Simulation summary

* Tl4YCl7 in C2/m: r2SCAN+rVV10 mean atomic volume 30.2 Å³/atom
* SrCu2Se2 in I4/mmm: r²SCAN mean atomic volume 20.1 Å³/atom
* Ta3ZnN in Cmcm, #63: r²SCAN mean atomic volume 14.2 Å³/atom
* PbLuCuSe2S in Cmcm, #63: r²SCAN mean atomic volume 22.4 Å³/atom
* Mg4In4Ga in I4/mmm: r²SCAN mean atomic volume 22.6 Å³/atom
* Mn2TiSe3 in Pm: r2SCAN+rVV10 mean atomic volume 20.3 Å³/atom
* Ca2RhCuGa in Imm2, #44: r²SCAN mean atomic volume 20.5 Å³/atom
* Mg2Rh4Si3 in Cmce: r²SCAN mean atomic volume 14.6 Å³/atom
* Ba2RhZnN in P4/mmm, #123: r2SCAN+rVV10 mean atomic volume 24.8 Å³/atom
* MgTlSb in Pnma, #62: r2SCAN+rVV10 mean atomic volume 28.2 Å³/atom
* ScFeGe in I4/mmm, #139: r²SCAN mean atomic volume 16.5 Å³/atom
* NiFeCrO4 in P2_1, #4: r2SCAN+U mean atomic volume 10.5 Å³/atom
* inverse spinel nickel(II) aluminate in Imma, #74: r2SCAN+U mean atomic volume 9.3 Å³/atom
* La2TmCuS5 in Cmc2_1, #36: r²SCAN mean atomic volume 21.8 Å³/atom
* Sr3Ag4Si4 in Immm, #71: r²SCAN mean atomic volume 22.8 Å³/atom
* Sr3US7 in Imm2, #44: r2SCAN+rVV10 mean atomic volume 24.9 Å³/atom
* scandium orthoaluminate in R-3, #148: r²SCAN mean atomic volume 10.0 Å³/atom; vs lab value: ScAlO3 (Pnma): volume = 9.30 Å³/atom (293 K, diffraction)
* Ce2NiN2 in I4/mmm, #139: r²SCAN mean atomic volume 15.4 Å³/atom
* CeGdO2Te in I4mm, #107: r²SCAN mean atomic volume 20.7 Å³/atom
* RbYCuSe3 in P2_1/m, #11: r2SCAN+rVV10 mean atomic volume 28.3 Å³/atom
* TaNb3C2As2 in P3m1, #156: r²SCAN mean atomic volume 14.3 Å³/atom
* LaVNiP2 in I-4m2, #119: r²SCAN mean atomic volume 17.4 Å³/atom
* K2GeTeS2 in C2/m: r2SCAN+rVV10 mean atomic volume 30.6 Å³/atom
* MoF3 in R-3c: r2SCAN+U mean atomic volume 14.2 Å³/atom; vs lab value: volume = 14.10 Å³/atom (diffraction)